Ba2ZrTaO6 (P4/mmm) by MACE-MPA-0 (machine-learned potential) → formation energy per atom -3.18 eV atom⁻¹
Li2Mn3TaO8 (R-3m, no. 166) by PBE+U → lattice constant a 6.007 angstrom, lattice parameter c 15.28 angstrom
SiO2 (Fd-3m), -1.2% uniaxial strain along [111] by PBE → V/N 17.2 Å^3/atom; vs experiment: unstrained SiO2 (Fd-3m): volume = 15.04 Å³/atom (diffraction)
GaScO3 (P3m1, no. 156) by MACE-MPA-0 (machine-learned potential) (remark: doubtful: the cell is unstable against strain in DFT) → elastic stiffness constant C11 179.0 GPa, elastic stiffness constant C12 213.1 GPa, elastic stiffness constant C13 33.88 GPa, elastic stiffness constant C33 40.71 GPa, elastic stiffness constant C44 31.42 GPa
HgAgBrI (P3m1, no. 156), at 1.5 GPa by PBE+D3(BJ) (remark: doubtful) → average DOS within approximately ±0.4 eV of the Fermi level 0.512 states/eV per atom
HfSnTe4 (P2/m, no. 10) by optB88-vdW → average DOS within approximately ±0.2 eV of the Fermi level 0.486 states/eV per atom
ordered GaP0.5Sb0.5 (R3m, no. 160), +0.5% biaxial strain in the (0001) plane by SevenNet-0 (machine-learned potential) → V/N 25.0 Å^3/atom
A-type Y2O3 by PBE (remark: without LO-TO splitting) → highest phonon wavenumber at q = 0 (without LO–TO splitting) 485 cm-1; vs experiment: Y2O3 (Ia-3): highest zone-centre phonon = 592 cm⁻¹ (powder, Raman)
AlGa3P4 (R3m) by PBEsol → reciprocal of the direction-averaged inverse hole effective mass 0.234 m_0
ordered Si0.5Sn0.5 (I-4m2, no. 119), at 4 GPa by r2SCAN → lattice constant a 5.245 angstrom, lattice parameter c 2.982 angstrom, theoretical density 5.943 g cm⁻³, mean NN distance 2.726 angstrom, shortest Si–X distance (X in the first shell) 2.726 angstrom, maximum first-shell bond length around silicon 2.982 angstrom
In2AlP3 (P-3m1, no. 164), P3m1 order with 17% unlike pairs by GFN1-xTB (tight binding) → V/N 19.1 Å^3/atom
Ga2Al5As7 (C2, no. 5) by PBE (remark: doubtful) → electron band mass 0.09 m_0
Bi2Te3, two-dimensional (2D) nanosheet by PBE+D3(BJ) → ionization potential 5.39 eV
PdO2 (Fm-3m) by PBEsol → V/N 10.0 Å^3/atom
Ti8C5 (R-3m) by r2SCAN → formation energy per atom -0.90 eV atom⁻¹
Na6GeO (P-6m2, no. 187) by SevenNet-l3i5 (machine-learned potential) (remark: without LO-TO splitting) → highest phonon wavenumber at q = 0 (without LO–TO splitting) 262 cm-1
ScGe2SbTe5 (P3m1, no. 156) by r2SCAN+rVV10 → formation energy per atom -0.44 eV atom⁻¹
TiTaNbC3 (P3m1, no. 156) by MACE-MPA-0 (machine-learned potential) (remark: without LO-TO splitting) → highest phonon wavenumber at q = 0 (without LO–TO splitting) 651 cm-1
CsYTi2O6 (P4/mmm, no. 123), at 2.5 GPa by MACE-MPA-0 (machine-learned potential) → V/N 12.3 Å^3/atom
ordered Ga0.5Al0.5Bi (P-4m2, no. 115), +4.5% shear strain between [100] and [001] by LDA → calculated bandgap 0.00 eV
Cd2GaTaP4 (Pmm2, no. 25) by PET-OMat-S (machine-learned potential) → V/N 24.1 Å^3/atom
ordered Cd0.5Hg0.5Se (P3m1, no. 156), +2.4% uniaxial strain along [1-100], other dimensions held by Stillinger-Weber (force field) → strain energy per atom 4.249 meV atom⁻¹, axial stress under uniaxial loading (tensile positive) 2.000 GPa
Mo2IrCu (Pmm2, no. 25), at 8 GPa by RPBE → V/N 14.2 Å^3/atom
Ga3AsSb2 (Imm2), +0.5% uniaxial strain along [010] by PET-OMAD-S (machine-learned potential) → V/N 26.5 Å^3/atom